According to TPSS, ZrCrN<sub>2</sub> (P4/mmm) has a density of electronic states g(E) within roughly 0.4 eV on either side of the Fermi level of 0.347 states/eV per atom, a spin polarisation near the Fermi level of 21.09 % and a maximum site-projected spin moment of 2.796 Bohr magnetons.
According to rSCAN, TaNb<sub>5</sub>N<sub>6</sub> (P-62m) has a density of electronic states g(E) within roughly 0.4 eV on either side of the Fermi level of 0.176 states/eV per atom.
According to rev-vdW-DF2, TiSeS (P-3m1) (2 + 2 superlattice) (remark: doubtful) has a density of electronic states g(E) within roughly 0.4 eV on either side of the Fermi level of 0.288 states/eV per atom.
At the PBE level, ordered Zr<sub>0.5</sub>Ti<sub>0.5</sub>Ge (Pmn2<sub>1</sub>) shows a density of electronic states g(E) within roughly 0.4 eV on either side of the Fermi level of 0.410 states/eV per atom.
According to r2SCAN, ZrTiWN<sub>3</sub> (P3m1) has a density of electronic states g(E) within roughly 0.4 eV on either side of the Fermi level of 0.449 states/eV per atom.
According to LDA, CoCuAl (P3m1) has a density of electronic states g(E) within roughly 0.4 eV on either side of the Fermi level of 0.836 states/eV per atom, a spin polarisation near the Fermi level of -48.47 % and a maximum site-projected spin moment of 1.196 Bohr magnetons.
At the r2SCAN level, WSiGe (P4/mmm) (periodic 1/1 multilayer) shows a density of electronic states g(E) within roughly 0.4 eV on either side of the Fermi level of 0.171 states/eV per atom.
At the r2SCAN level, CuAgPdSn (Pm) (1 + 1 superlattice) shows a density of electronic states g(E) within roughly 0.4 eV on either side of the Fermi level of 0.330 states/eV per atom.
At the PBE level, ordered WSi<sub>0.5</sub>Ge<sub>0.5</sub> (Pmm2) shows a density of electronic states g(E) within roughly 0.4 eV on either side of the Fermi level of 0.362 states/eV per atom.
At the r2SCAN+D3(BJ) level, TiMoSSe<sub>2</sub>Te (Pm) (periodic 2/2 multilayer) shows a density of electronic states g(E) within roughly 0.4 eV on either side of the Fermi level of 0.314 states/eV per atom.
At the WC level, Mg<sub>2</sub>LiAu (Fm-3m) (periodic 1/1 multilayer) shows a density of electronic states g(E) within roughly 0.4 eV on either side of the Fermi level of 0.325 states/eV per atom.
According to PBE, FeCo<sub>2</sub> (P-6m2) has a density of electronic states g(E) within roughly 0.4 eV on either side of the Fermi level of 1.249 states/eV per atom, a spin polarisation near the Fermi level of -49.92 % and a maximum site-projected spin moment of 2.404 Bohr magnetons.
At the r2SCAN level, CoNiAsP (P-3m1) (2 + 2 superlattice) shows a density of electronic states g(E) within roughly 0.4 eV on either side of the Fermi level of 0.523 states/eV per atom.
At the PBE level, tetragonal tungsten silicide shows a density of electronic states g(E) within roughly 0.4 eV on either side of the Fermi level of 0.136 states/eV per atom, a Voigt–Reuss–Hill shear modulus of 190.2 GPa, a VRH Young's modulus of 442.2 GPa, an elastic stiffness coefficient c<sub>11</sub> of 421.5 GPa, an elastic stiffness coefficient c<sub>12</sub> of 114.1 GPa and an elastic stiffness coefficient c<sub>13</sub> of 92.52 GPa. In the lab, it shows a shear modulus of 204 GPa, a Young's modulus of 468 GPa, a C11 of 442.8 GPa, a C12 of 121.7 GPa and a C13 of 81 GPa.
According to r2SCAN+D3(BJ)-ATM, W (Im-3m) has a density of electronic states g(E) within roughly 0.4 eV on either side of the Fermi level of 0.416 states/eV per atom.
According to PBE, HfVAl<sub>2</sub>Sb<sub>2</sub> (F222) has a density of electronic states g(E) within roughly 0.4 eV on either side of the Fermi level of 0.521 states/eV per atom.